zinc blende ZnSe (F-43m, No. 216) was studied in HSE, where its theoretical VBM–CBM gap equals 2.47 eV. When it is measured, the band gap is 2.67 eV (cubic, 300 K). Ba3Ge5 (Cmcm) was studied in DFT-LDA, where its net spin moment equals 0.00 μ_B/atom. enargite-type Cu3PSe4 was studied in r²SCAN, where its theoretical VBM–CBM gap equals 0.34 eV. In experiments on Cu3PSe4 (Pmn21), the band gap is 1.35 eV (optical band gap). Within r²SCAN, GdNi4B (P6/mmm, No. 191) is found to have a shear elastic modulus of 82 GPa and an elastic modulus (E) of 212 GPa. Within r2SCAN+rVV10, MgAl2S4 (R-3m, No. 166) is found to have a theoretical VBM–CBM gap of 2.45 eV. When MgAl2S4 (Pnma) is measured, the optical gap is 4.33 eV (at 13 K, by optical absorption, on a single crystal). A nitrogen-on-oxygen substitution in brownmillerite-type Sr2In2O5 was studied in r2SCAN+rVV10, against HSE06's band edges, where its deepest defect level measured from the nearest band edge equals 0.99 eV, its donor ionization energy equals 1.90 eV, its acceptor ionization energy equals 1.33 eV, its classical capture barrier height in the configuration coordinate diagram equals 0.07 eV and its E_peak of the acceptor emission equals 0.50 eV. Pt2InBi (P-6m2) was studied in r²SCAN, where its net spin moment equals 0.00 μ_B/atom. Within r²SCAN, a neutral indium monovacancy in Sc4InN3 (P63/mmc, No. 194) is found to have a net moment change per monovacancy (ΔM_vac) of 0.00 μB. The (101) surface plane of Gd3MoO7 (P212121, No. 19) was studied in r2SCAN+U, where its adsorption energy of atomic hydrogen on a surface anion equals -1.10 eV. Within r2SCAN+D4, the (001) surface of Ta2Se (P4/nmm) is found to have a workfunction of 3.71 eV. The (010) surface plane of K2Si4O9 (P-1, No. 2) was studied in r²SCAN (remark: perhaps lowered by a distortion), where its surface energy per unit area equals 0.55 J m-2. Within evGW0, Na7Al2Sb5 (P21/m, No. 11) is found to have a theoretical VBM–CBM gap of 1.16 eV.